At the GW (G0W0@PBE) level, TiHfY2O7 in Cm (under biaxial strain of -2% in the (010) plane) shows a calculated lowest direct band-gap energy E_dir of 6.264 eV. At the vdW-DF-cx level, TaVGe2Si2 in C2 shows a volume of 15 Å³/atom. According to r2SCAN, NaCl-type lithium iodide (at a pressure of 2 GPa) has a volume of 25 Å³/atom. As measured, LiI (Fm-3m) at ambient pressure has a volume of 27.00 Å³/atom (diffraction). At the PBE level, Ti2HF in P-4m2 shows a calculated energy band gap of 0.0 eV. According to PET-OMAD-S (machine-learned potential), GaAl2PAs2 in I-4m2 (+3% biaxial strain in the (001) plane) has a volume of 23 Å³/atom. At the PBE+D3(BJ) level, NbPF in P-6m2 shows a lowest optical phonon frequency at Γ (imaginary shown as negative) of 20.42 1/cm. According to rSCAN, Ga2In2AsSb3 in Pm (-3% biaxial strain in the (100) plane, other dimensions held) (remark: doubtful: the gap is so narrow that the bands may be crossed or inverted) has a calculated energy band gap of 0.1 eV. At the LDA level, thallium chloride in Fm-3m shows a volume of 30 Å³/atom. In the lab, TlCl (Pm-3m) shows a volume of 29.68 Å³/atom (diffraction). At the PBEsol level, ordered CdSe0.75Te0.25 in P3m1 (+1.5% [0001] uniaxial strain) (remark: without LO-TO splitting) shows a top zone-centre optical mode of 190 1/cm. According to SevenNet-l3i5 (machine-learned potential), Ag2YP2 in I4/mmm has a volume of 19 Å³/atom. At the PBE level, TiRuO4 in P-421m shows a unit-cell edge length a of 4.665 Å, a c lattice constant of 5.879 Å, a density of 5.528 g cm⁻³, an average nearest-neighbor distance of 1.946 Å, a minimum distance from Ti to its nearest neighbors of 1.945 Å and a d_max from Ti to its first coordination shell of 2.025 Å. According to HSE06, MnCdSe2 in I41/amd has a calculated energy band gap of 0.6 eV. At the PET-OMat-S (machine-learned potential) level, La2RuScO6 in P4/mmm shows a volume of 13 Å³/atom. At the PBE level, zinc telluride in P6422 shows a volume of 27 Å³/atom. Measurements on ZnTe (F-43m) find a volume of 28.22 Å³/atom (diffraction). At the PBEsol level, SC16 GaAs in Pa-3 (remark: doubtful) shows a lowest optical phonon frequency at Γ (imaginary shown as negative) of 58.47 1/cm. According to r2SCAN, ordered CdSe0.5Te0.5 in R3m has an energy per atom referenced to the P-3m1 structure of -135.6 meV atom⁻¹.